Crystal, experimental value, Functional, Formation energy [eV per atom]
tetragonal diplatinum silicide, "formation enthalpy -190 kJ/mol (298.15 K, calorimetry)", "HSE06, corrected for spin-orbit coupling", -0.80